DFT results

formula  space group  case  functional  remark  result  measured
InGaBAl3P6  Cm  -  GFN1-xTB (tight binding)  -  shear modulus (Hill average) 33.19 GPa; Young's modulus (Hill average) 87.11 GPa; highest zone-centre vibration of the computed cell 555.7 cm⁻¹  -
ordered GeS0.5Se0.5  Pmn2_1  point defect As_S, 12.5% As substitution  rev-vdW-DF2  -  lattice constant a 3.769 Å; lattice constant b 10.72 Å; lattice constant c 4.398 Å; mean distance from the doped site to its 3 nearest neighbours 2.571 Å; change in volume per atom -0.272 %  -
BaNi2Bi2O8  R-3  -  GGA-PBEsol  -  volume 16.0 Å³/atom  -
HfSiC2  R3m  (11-20) face, 5.0-Å-thick slab  RPBE  -  ionization energy 3.55 eV  -
ordered W0.5Mo0.5Te2  Cm  freestanding sheet, 3-layer stack  HSEsol  doubtful  ionization energy 5.08 eV  -
ordered MnGa0.5Al0.5  Pmmm  (1 1 0) face, 8.7-Å-thick slab  GGA-PBE  -  net magnetic moment 1.33 μB/atom  -
ordered Ga0.5Al0.5P0.5As0.5  P3m1  point defect Si_Ga (next to 3 As and 1 P), substitution level 1/8  r2SCAN+D3(BJ)  doubtful  net spin moment of the cell 0.001 μB; largest spin moment on one atom 0.000 μB  -
Si3H  -  point defect Sb_Si (site 2 of 3) in a sheet, substitution level 1/24  MACE-MPA-0 (machine-learned potential)  -  substitution energy 0.98 eV  -
rock-salt PbTe  Fm-3m  (0 0 1) face, 19.7-Å-thick slab  PBE+SOC  -  ionization energy 4.58 eV  PbTe (Fm-3m): ionisation energy = 5 eV (sum of gap and electron affinity)
VFeCoSi  F-43m  neutral Co-on-V antisite, 32-atom cell  PW91  -  density of states within about 0.4 eV of the Fermi level 0.687 states/eV per atom; spin polarisation near the Fermi level 39.83 %; net spin moment of the cell 15.9 μB; largest spin moment on one atom 1.295 μB  -
InPN2  P3m1  -  PBE+D3(BJ)  -  lattice constant a 2.992 Å; lattice constant c 7.182 Å; density 5.183 g/cm³; mean distance to the nearest neighbour 1.813 Å; mean spacing of the layers 7.182 Å  -
Sc2TiSiO7  Cm  (0 1 0) face, 4.3-Å-thick slab  GGA-PBEsol  -  surface energy 1.41 J/m2  -
rock-salt CsCl  Fm-3m  -  GGA-PBEsol  -  lattice constant a 6.885 Å; density 3.426 g/cm³; mean distance to the nearest neighbour 3.443 Å; shortest distance between two atoms 3.443 Å  a = 7.034 Å (rock-salt), density = 3.23 g/cm³ (halite type, high-temperature phase)
WN  P6_3mc  (10-10) face, 5.1-Å-thick slab  GGA-PBEsol  doubtful: it includes the strain energy of another functional's geometry  surface energy 1.44 J/m2  -
Ga3P2N  Cmc2_1  -  r2SCAN+rVV10  -  calculated band gap 1.86 eV  -
alpha-MnS  Fm-3m  (0 0 1) face, 10.2-Å-thick slab  GGA-PBE  not the ground state  surface energy 0.32 J/m2  -
Re3Co  P6_3/mmc  -  r2SCAN+rVV10  -  density of states within about 0.2 eV of the Fermi level 0.873 states/eV per atom  -
cubic V4GaS8  -  -  GGA-PBEsol  -  lattice constant a 9.583 Å; density 3.999 g/cm³; mean distance to the nearest neighbour 2.289 Å; shortest distance between two atoms 2.286 Å  a = 9.665 Å (295 K, synchrotron powder X-ray diffraction)
Mn2PdNi  P4/mmm  -  PET-OMat-S (machine-learned potential)  -  volume 13.7 Å³/atom  -
ordered Ti2In0.5Al0.5C  P-6m2  point defect V_Ti^{0} (site 2 of 2), 32-atom supercell, elemental reference states  GGA-PBE  -  formation energy 5.04 eV  -
ordered Hf0.5Zr0.5N  P-6m2  point defect V_Hf^{0}, calculated in a cell of 36 atoms  GGA-PBEsol  -  mean outward shift of the defect site's first shell of neighbours 0.109 Å; largest shift of a host atom 0.113 Å  -
ordered Ga0.25Al0.75P0.25As0.75  R3m  -  HSE  -  calculated smallest direct gap 1.999 eV  -
matlockite-type BaFCl  P4/nmm  -  HSE06@PBE  -  calculated smallest direct gap 6.868 eV  -
IrPd2Ni3Si3  Amm2  -  r2SCAN+rVV10  -  density of states within about 0.4 eV of the Fermi level 0.371 states/eV per atom  -